Computed values

NbSiC2 (R3m) by DFT-PBEsol => density of states N(E) averaged over approximately EF ± 0.2 eV 0.461 states/eV per atom, mean magnitude of the group velocity on the Fermi surface 3.406 10⁵ m/s, Hill shear modulus 78.25 GPa, modulus of elasticity (Hill average) 207.8 GPa, C11 371.2 GPa, C12 116.6 GPa
rhombohedral sodium indate (NaInO2) (R-3m, No. 166) by DFT-PBEsol => mean atomic volume 12 A^3/atom
tetragonal BeZnS2 (P-4m2, No. 115), -3.6% [100] uniaxial strain, lateral dimensions fixed by DFT-PBEsol => hole effective mass mh* harmonically averaged over directions 0.433 m0, elastic strain energy 11.53 meV/atom, uniaxial stress (+ tensile, − compressive) -6.123 GPa
hexagonal lithium iodide by DFT-PBEsol => mean atomic volume 32 A^3/atom; vs measured: LiI (Fm-3m): volume 27.00 Å³/atom (diffraction)
D022 niobium trialuminide, +2% [110] uniaxial strain by DFT-PBE => density of states N(E) averaged over approximately EF ± 0.2 eV 0.136 states/eV per atom, elastic strain energy 5.527 meV/atom, uniaxial stress (+ tensile, − compressive) 5.391 GPa
cubic silver(I) bromide (AgBr) (Fm-3m, No. 225), in the unit cell of AgCl by DFT-r2SCAN => mean nearest-neighbour distance 2.770 Å, average Br-site bond length (6 nearest neighbors) 2.770 Å
fcc aluminum by DFT (LDA) => density of states N(E) averaged over approximately EF ± 0.2 eV 0.384 states/eV per atom, mean magnitude of the group velocity on the Fermi surface 15.01 10⁵ m/s, unscreened plasma energy averaged over polarisation directions 12.57 eV, ρ0λ averaged over transport directions 4.949 10⁻¹⁶ Ω m²; vs measured: plasma energy 14.98 eV, product of resistivity and mean free path 7.6 10⁻¹⁶ Ω m² (single crystal, by Fuchs' model, residual resistivity against thickness)
tetragonal palladium(II) oxide, under 15 GPa by PET-OMAD-S (machine-learned potential) (remark: without LO-TO splitting) => ω_max(Γ) 680 cm^-1; vs measured: PdO (P42/mmc) at ambient pressure: highest zone-centre phonon 651 cm⁻¹ (B1g, highest of Raman-active modes only, Raman scattering)
cubic Sc3AlN4 (Pm-3m, No. 221) by DFT-PBEsol => mean atomic volume 11 A^3/atom
RhPtCuAl3 (P4mm) by DFT-PBEsol (remark: without LO-TO splitting) => ω_max(Γ) 352 cm^-1
cubic yttrium monophosphide (YP) (Fm-3m, No. 225) by DFT-r2SCAN => density of states N(E) averaged over approximately EF ± 0.2 eV 0.075 states/eV per atom, unscreened plasma energy averaged over polarisation directions 1.724 eV, ρ0λ averaged over transport directions 99.20 10⁻¹⁶ Ω m²
half-Heusler lithium zinc phosphide by DFT-PBEsol => isotropic Poisson ratio (VRH) 0.190, polycrystalline longitudinal sound velocity 6.186 km/s, polycrystalline shear wave velocity 3.828 km/s, θD^el 507.1 K